Simulation summary

| Crystal | Space group | System | Theory | net magnetization [μB per atom] | measured |
|---|---|---|---|---|---|
| L10 CoPt | - | biaxial ε∥ = +3%, (001) plane | rSCAN | 1.25 | unstrained CoPt (P4/mmm): net moment 1.2 μB/atom |
| Co2Cu3Pd2 | #44 | uniaxial [100] strain of -1% | r2SCAN meta-GGA | 0.64 | - |
| As2CoMg2O8 | #2 | - | AM05 | 0.23 | - |
| MnSe4Ti2 | #12 | ↑↑ spin arrangement | r2SCAN meta-GGA | 0.44 | - |
| ZrFeOs2B2 | Cmmm | spins up-up-down | r2SCAN meta-GGA | 0.13 | - |
| Fe3IrPd2Rh2 | #69 | - | r2SCAN meta-GGA | 1.42 | - |
| Na2NiCrF7 | Imma | -1.5% biaxial strain in the (001) plane | r2SCAN meta-GGA | 0.45 | - |
| As2MnO6 | #162 | - | DFT-LDA | 0.56 | - |